First-principles data

## ZnHg2CdTe4 in No. 82
r²SCAN results
softest optical mode frequency at q = 0 (negative if unstable): 23.90 cm⁻¹

## ZrMgN2 in No. 166
r²SCAN results
remark: without LO-TO splitting
highest optical phonon frequency at Γ: 643 cm⁻¹

## Sr2InO4 in I4/mmm
WC results
ΔH_f: -2.3 eV atom⁻¹

## Pb3AlHf8 in No. 89
r²SCAN results
mean density of states in a window of roughly ±0.4 eV centred on E_F: 0.527 states/eV per atom
highest Γ-point phonon frequency of the simulation cell: 328.1 cm⁻¹

## Zn3Al in No. 166, -1.5% biaxial strain in the (0001) plane
r²SCAN results
softest optical mode frequency at q = 0 (negative if unstable): 112.2 cm⁻¹

## AgSr2 in No. 58, at 1 GPa
GGA-PBEsol results
V/N: 40 A^3/atom

## V6WSn in Pm-3
r2SCAN+SOC results
V/N: 15 A^3/atom

## B2 GaCo in No. 221
PET-OMAD-S (machine-learned potential) results
remark: without LO-TO splitting
highest optical phonon frequency at Γ: 237 cm⁻¹

## B3 AlP, +1.5% shear strain between [110] and [001]
HSE results
calculated E_g: 2.2 eV
lab value: unstrained AlP (F-43m): band gap 2.42 eV (298 K)

## PbSrBa2Se4 in No. 10
LDA results
calculated smallest direct gap: 2.274 eV

## IrWTa2 in No. 225
HSE results
softest optical mode frequency at q = 0 (negative if unstable): 140.9 cm⁻¹

## Ni2Rb3CsO4 in No. 38
SevenNet-l3i5 (machine-learned potential) results
remark: without LO-TO splitting
highest optical phonon frequency at Γ: 815 cm⁻¹

## rhombohedral Sb in No. 166, +1.12% shear strain between [1-100] and [0001]
LDA results
remark: without LO-TO splitting
highest optical phonon frequency at Γ: 148 cm⁻¹
lab value: unstrained Sb (rhombohedral beta-phase (grey arsenic type), R-3m): highest zone-centre phonon 149.2 cm⁻¹ (Raman spectroscopy)

## SrTiF5 in C2/c, at 6 GPa
optPBE-vdW results
total magnetic moment per atom: 0.1 μB per atom

## PbCdF6 in No. 148
GGA-PBEsol results
calculated E_g: 2.3 eV

## ordered ZnSe0.8Te0.2 in No. 160
HSE results
calculated smallest direct gap: 1.466 eV